First-principles data

Within GLLB-SC, rhombohedral Zr3Ge3N8 (space group R3) ((0001) biaxial strain, ε = +1%) (remark: doubtful) is found to have a hole mass (harmonic mean over directions) of 2.671 m_e. Within PBE, rhombohedral BaCaOS (space group R3m) is found to have a volume of 22.9 Å³ per atom. orthorhombic Cs2Ni3P2I2 (space group Fmm2) (at 1 GPa) was studied in PBEsol, where its mean electron mass equals 0.74 electron masses. Within PBEsol, hexagonal HfNbN2 (space group P-6m2) is found to have a volume of 10.9 Å³ per atom. rhombohedral Hg2AsCl (space group R3m) was studied in SCAN (remark: doubtful: it includes the strain energy of another functional's geometry), where its energy of formation equals -0.20 eV per atom. trigonal Ge2BiInS5 (space group P3m1) was studied in r²SCAN+rVV10 (remark: doubtful: the gap is so narrow that the bands may be crossed or inverted), where its calculated band gap equals 0.07 eV. tetragonal Ba3HfSn2O9 (space group P4/mmm) was studied in r²SCAN, where its calculated smallest direct gap equals 2.559 eV. orthorhombic VS (space group Cmcm) was studied in HSE06, where its calculated band gap equals 0.00 eV. Within GW (G0W0 from PBE), tetragonal Ga2AlP3 (space group I-4m2) is found to have a calculated band gap of 2.19 eV. Within LDA, trigonal In3Al3N5P (space group P3m1) (+2.4% biaxial (0001) strain at constant perpendicular cell length) is found to have a density of states within about 0.4 eV of the Fermi level of 0.095 states/eV per atom. cubic ScNiAs (space group F-43m) was studied in r²SCAN, where its energy of formation equals -1.10 eV per atom. Within PET-OMat-S (machine-learned potential), rhombohedral CdNiO2 (space group R-3m) ((0001) biaxial strain, ε = +1.2%) is found to have an energy relative to the unstrained cell of 2.796 meV/atom and a mean in-plane stress, positive in tension of 3.230 GPa. orthorhombic Sr2MnGaO5 (space group Ima2) was studied in PBE+U, where its volume equals 13.9 Å³ per atom. Experimentally, it has a volume of 13.32 Å³/atom (diffraction). cubic SnHg3Hf4O12 (space group Im-3) was studied in r²SCAN, where its calculated smallest direct gap equals 3.111 eV. Within PBE+U, cubic AgTl2CrF6 (space group Fm-3m) is found to have a net moment of 0.30 μB per atom. Sb2S3 (space group C2/m) (-1.5% biaxial strain in the (001) plane) was studied in r²SCAN+D3(BJ), where its energy relative to the unstrained cell equals 2.361 meV/atom and its mean in-plane stress, positive in tension equals -0.988 GPa. rhombohedral KNbO3 (space group R3m) was studied in PBEsol, where its volume equals 12.8 Å³ per atom. Measurements on KNbO3 (P4mm) find a volume of 12.98 Å³/atom (diffraction). trigonal TiW3Al2C2 (space group P3m1) was studied in r²SCAN+rVV10, where its density of states within about 0.4 eV of the Fermi level equals 0.425 states/eV per atom. monoclinic GeSi3 (space group P2/m) was studied in Tersoff (force field), where its volume equals 20.6 Å³ per atom. monoclinic VPtTe4 (space group P2/m) (at 6 GPa) was studied in PBEsol, where its density of states within about 0.2 eV of the Fermi level equals 0.559 states/eV per atom, its spin polarisation near the Fermi level equals 40.13 % and its largest spin moment on one atom equals 1.496 μB. TaNb3As2P2 (space group Cm) was studied in MACE-MPA-0 (machine-learned potential) (remark: without LO-TO splitting), where its top optical phonon equals 308 cm⁻¹. orthorhombic BaZrTi2O7 (space group Imma) was studied in rigid-ion Morse (force field), where its lowest optical phonon at the zone centre (negative if imaginary) equals 72.73 cm⁻¹. An ultrathin sheet of HgGaSSe was studied in PBE (remark: doubtful), where its work function equals 6.00 eV. Within PBE, rhombohedral SrBi2SnO6 (space group R32) is found to have a lattice constant a of 6.151 Å, a lattice constant c of 15.83 Å, a density of 6.917 g/cm³ and a mean distance to the nearest neighbour of 2.148 Å. monoclinic NbMoS4 (space group Cm) was studied in rev-vdW-DF2, where its density of states within about 0.2 eV of the Fermi level equals 0.506 states/eV per atom, its shear modulus (Hill average) equals 36.22 GPa, its Young's modulus (Hill average) equals 89.73 GPa and its Poisson's ratio (Hill average) equals 0.239. Within PBE, orthorhombic PTaO4 (space group Cmcm) (remark: without LO-TO splitting) is found to have a top optical phonon of 1031 cm⁻¹. Within PET-OMAD-S (machine-learned potential), hexagonal B6N5Sb (space group P-62m) (remark: doubtful: it includes the strain energy of another functional's geometry) is found to have an energy of formation of -0.39 eV per atom. orthorhombic ZrGeO4 (space group Cmmm) (at 3 GPa) was studied in HSE06@PBE, where its calculated smallest direct gap equals 3.295 eV. orthorhombic MgCdW2O6 (space group Pmn21) ((010) biaxial strain, ε = -2.4%) was studied in PBEsol, where its energy relative to the unstrained cell equals 11.37 meV/atom and its mean in-plane stress, positive in tension equals -7.033 GPa. Within PBE, tetragonal In2AsP (space group P-4m2) is found to have an energy of formation of -0.23 eV per atom. Within LDA, ScIn2GaO6 (space group R3) (+3% biaxial strain in the (0001) plane) is found to have a calculated smallest direct gap of 1.913 eV. orthorhombic ZrP2S6 (space group Fdd2) ((100) biaxial strain, ε = +2.4%) was studied in HSE06@PBE, where its calculated band gap equals 3.11 eV.